With PBEsol, we obtain for ScAl2N3 [P-6m2, hexagonal] (under uniaxial strain of +0.75% in the [1-100] direction) a minimum optical phonon frequency ω_min at the Γ point (imaginary modes negative) of 155.9 cm-1.
Calculations on Mg3CdPd6Si2 [R3m] with optB88-vdW (remark: doubtful: it includes the strain energy of another functional's geometry) yield a ΔE_mix vs. R-3m Mg2Pd3Si and R-3m Cd2Pd3Si of -5.992 meV per atom.
Calculations on TaNi6In [P-6m2, hexagonal] with PET-OMat-S (machine-learned potential) yield an incompressibility of 188 GPa.
With PBEsol, we obtain for Hf4GaSi [I422, tetragonal] a cell volume per atom of 18.7 Å³/atom.
With r2SCAN+rVV10, we obtain for TaAu [Cmcm, orthorhombic] a density of states within about 0.2 eV of the Fermi energy of 0.648 states/eV per atom and an average electron speed at the Fermi level of 4.867 10⁵ m/s.
Calculations on NbMoGe4 [C2/m, monoclinic] with PET-OMat-S (machine-learned potential) yield a cell volume per atom of 16.0 Å³/atom.
Calculations on NbTi2AlB [P4/mmm, tetragonal] with MS-B86bl yield a computed E_gap of 0.00 eV.
Calculations on Sr2CaMg6N6 [P-31m, trigonal] with PBEsol yield an incompressibility of 102 GPa.
With mBJ, we obtain for MgSnGe2O4 [I4mm] an electron effective mass m* of 0.44 m_0.
With rigid-ion Morse (force field), we obtain for magnesium orthogermanate (Mg2GeO4) [Imma, orthorhombic] a cell volume per atom of 10.6 Å³/atom. Measurements on Mg2GeO4 (Fd-3m) find a volume of 10.01 Å³/atom (diffraction).
With MS-B86bl, we obtain for K2ThI2Br4 [C2/m, monoclinic] (remark: doubtful) a harmonic average of the effective mass of holes over crystal directions of 0.970 m_0.
Calculations on ordered Ga0.25Al0.75Sb [Cm, monoclinic] with HSE06 yield a computed E_gap of 1.05 eV.
Calculations on AgSc2AsSe2 [I-4m2, tetragonal] (under uniaxial strain of +2% in the [100] direction) with HSE06 yield a cell volume per atom of 28.1 Å³/atom.
With HSE06, we obtain for ScCdNi4 [F-43m] (-2% uniaxial strain along [001]) a cell volume per atom of 13.2 Å³/atom.
With HSE06, we obtain for PbBe2ZnSe4 [Pm, monoclinic] a cell volume per atom of 22.9 Å³/atom.
With r2SCAN, we obtain for Ga4C2SSe [I-4, tetragonal] a harmonic average of the effective mass of holes over crystal directions of 0.304 m_0.
With SG4, we obtain for Ta3In [Pm-3n] (at 6 GPa) (remark: without LO-TO splitting) a highest-frequency Γ mode without LO–TO splitting of 225 cm-1.
With r2SCAN, we obtain for Cs4TlCl5 [I4, tetragonal] ([100] axis strained by +2.4%, remaining dimensions unchanged) a computed minimum direct band gap of 4.728 eV.
Calculations on Sn2S2SeTe [P3m1, trigonal] with rMS-RPBEl (remark: doubtful: it includes the strain energy of another functional's geometry) yield an E_form of -0.16 eV per atom.
With PBEsol, we obtain for PtNi2Ge3 [P4/mmm] an E_form of -0.12 eV per atom.
With r2SCAN, we obtain for MoInOCl4 [C2, monoclinic] a net magnetic moment μ of 0.14 Bohr magnetons per atom.
With PET-MAD-S 1.6 (machine-learned potential), we obtain for RbNa2BiBr6 [R3, rhombohedral] an incompressibility of 15 GPa.
With HSE06, we obtain for RbKLaYO4 [P2/m, monoclinic] a ρ of 4.847 g/cm³, a nearest-neighbor distance averaged over all atoms of 2.478 Å, a cell length a of 6.234 Å, a b of 3.589 Å, a unit cell dimension c of 6.699 Å and a conventional unit cell angle β of 107.9 °.
Calculations on AlSnTe3 [P-31m] (+2% biaxial strain in the (0001) plane) with LDA yield a computed E_gap of 0.18 eV.
Calculations on TiTaNb2 [F-43m] with PBEsol yield an E_form of 0.04 eV per atom.
Calculations on LuSi2TaO8 [I-4, tetragonal] with PBEsol yield a cell volume per atom of 9.7 Å³/atom.
Calculations on ScZrW4 [F-43m, cubic] (-1.5% biaxial strain parallel to (111)) with PBEsol yield a cell volume per atom of 17.7 Å³/atom.
With HSE06, we obtain for cubic spinel cadmium indate a computed E_gap of 2.53 eV.
Calculations on IrCu2 [Immm, orthorhombic] with MACE-MPA-0 (machine-learned potential) yield an incompressibility of 186 GPa.
Calculations on CsNiH [Cmcm, orthorhombic] (in the unit cell of FrNiH) with PBEsol yield a minimum optical phonon frequency ω_min at the Γ point (imaginary modes negative) of 40.78 cm-1.
Calculations on FeGa2Se4 [I-42m] with HSE06 yield a cell volume per atom of 24.7 Å³/atom.
Calculations on ZrSi2O6 [P-31m] with r2SCAN yield an elastic Debye temperature θD of 885.0 K.